Compound  Space group  System  experiment  Theory  Remark  Result
PdNiSi2(100)  No. 4  film 9.0 angstroms in thickness  -  DFT (PBEsol)  -  density of electronic states g(E) within roughly 0.2 eV on either side of the Fermi level 0.370 states/eV per atom
Zr2WMoS8  No. 156  neutral vacant sulfur site (site 4 of 8), supercell of 36 atoms  -  RPBE  doubtful: the average over energy may be far from the value at the Fermi level itself, and can even change the other way  density of electronic states g(E) within roughly 0.4 eV on either side of the Fermi level 0.200 states/eV per atom
Pb4SSe2Te  No. 8  -  -  rev-vdW-DF2  -  a 12.10 Å; b 4.300 Å; unit cell dimension c 9.089 Å; density ρ 8.049 g cm⁻³; mean NN distance 2.851 Å; β (conventional cell) 90.76 °
WMoSi4  No. 12  -  -  DFT (PBEsol)  -  ΔEf -0.52 eV per atom
In2MnFeO6  No. 187  -  -  SCAN  not the ground state  density of electronic states g(E) within roughly 0.4 eV on either side of the Fermi level 0.087 states/eV per atom; degree of spin polarisation around EF -27.68 %; largest local spin magnetic moment μ_spin 4.093 Bohr magnetons
cuprite-type Ag2O  -  -  formation enthalpy = -30.5 kJ/mol (298 K)  DFT-LDA  doubtful  ΔEf -0.18 eV per atom
Nb2Mn(0001)  No. 164  film 14.2 angstroms in thickness  -  DFT (PBE)  doubtful  mean NN distance 2.646 Å; distance between the top and bottom atomic planes of the slab 12.89 Å; shortest interatomic contact 2.592 Å
Ti5CN4  No. 166  -  -  DFT (PBE)  -  density of electronic states g(E) within roughly 0.4 eV on either side of the Fermi level 0.372 states/eV per atom
InGa5Te6  Cm  -  -  r2SCAN+D4  -  hole conductivity effective mass (directional harmonic mean) 0.307 m₀
Mg2SnS3(10-10)  No. 164  film 13.1 angstroms in thickness  -  WC  -  CBM depth below vacuum 2.98 eV
delta′-NbN(10-10)  -  film 7.7 angstroms in thickness  -  DFT (PBE)  -  surface energy 2.15 J m-2
HfZr2Ni3Al3  No. 38  -  -  r2SCAN meta-GGA  -  density of electronic states g(E) within roughly 0.4 eV on either side of the Fermi level 0.468 states/eV per atom
B20 RhSn(001)  -  film 10.3 angstroms in thickness  -  DFT (PBEsol)  -  mean NN distance 2.645 Å; distance between the top and bottom atomic planes of the slab 8.650 Å; shortest interatomic contact 2.606 Å
TaNbP2(010)  No. 8  film 6.7 angstroms in thickness  -  DFT (PBE)  -  mean NN distance 2.464 Å; distance between the top and bottom atomic planes of the slab 5.298 Å; shortest interatomic contact 2.399 Å
TaNbCo6  P4/mmm  neutral Nb-on-Ta antisite, 32-atom cell, from the pure elements  -  PET-OMat-S (machine-learned potential)  -  formation energy E_f 0.37 eV
Bi2Sb2Se3Te3  -  two-dimensional structure  -  HSE06 hybrid DFT  -  computed energy gap 1.04 eV
SnSi3(11-20)  No. 156  film thickness: 8.1 Å, termination: H  -  DFT (PBE)  -  slab thickness between the outermost non-H nuclei 6.369 Å; minimum pair distance r_min (H atoms omitted) 2.371 Å
CaWO4  I41/a  -  -  DFT (PBE)  -  computed energy gap 4.03 eV
MgZn2Si3N6  No. 157  -  -  DFT (PBE)  -  bulk elastic modulus 159 GPa
hcp Gd  -  -  saturation moment per atom = 7.63 μB (low-temperature saturation magnetization)  DFT (PBE)  -  magnetic moment per atom 7.62 μB per atom
2H-WS2  No. 194  neutral vacant tungsten site, biaxial ε∥ = +2.4% on (0001), 24 atoms/cell  -  r2SCAN+D3(BJ)  doubtful: the moment doesn't fit the electron count, so bands are partly filled on this k-mesh  computed highest occupied to lowest unoccupied eigenvalue gap 0.000 eV
rock-salt AgCl(110)  No. 225  film 9.6 angstroms in thickness  -  DFT (PBEsol)  -  surface energy 0.39 J m-2
Pd3B(001)  No. 62  film 12.1 angstroms in thickness  -  DFT (PBE)  -  density of electronic states g(E) within roughly 0.2 eV on either side of the Fermi level 0.381 states/eV per atom
zinc-blende InP(110)  No. 216  film 12.6 angstroms in thickness  electron affinity = 4.38 eV (single crystal, (110) face, photoelectric threshold minus gap)  HSE06@PBE  -  CBM depth below vacuum 3.99 eV
B1 LaSe(110)  -  film 17.0 angstroms in thickness  -  DFT (PBE)  -  density of electronic states g(E) within roughly 0.2 eV on either side of the Fermi level 0.651 states/eV per atom
pyrite-type PdSe2(001)  -  film 9.3 angstroms in thickness  -  SevenNet-l3i5 (machine-learned potential)  -  surface energy 0.04 J m-2
CaLaCd2  Fm-3m  (110) surface, 8.1 Å film  -  DFT (PBEsol)  -  mean NN distance 3.238 Å; distance between the top and bottom atomic planes of the slab 5.561 Å; shortest interatomic contact 3.184 Å
NiO  No. 166  neutral vacant nickel site, supercell of 28 atoms, under nickel-rich conditions  -  DFT (PBE)  doubtful  formation energy E_f 0.26 eV
FeAs2  No. 58  neutral vacant iron site, supercell of 24 atoms  -  DFT (PBEsol)  -  average outward displacement of the defect's nearest neighbors -0.042 Å; greatest distance moved by any host atom 0.105 Å
Sb3GaSe4Te2  Cm  sheet, 1 layer  -  r2SCAN+D3(BJ)  -  ΔEf -0.20 eV per atom
GaBSb2(11-20)  No. 156  film 4.0 angstroms in thickness  -  DFT (PBEsol)  -  IP 5.07 eV
L11 NiCu  R-3m  (11-20) surface, 6.2 Å film  -  DFT (PBEsol)  -  surface energy 2.42 J m-2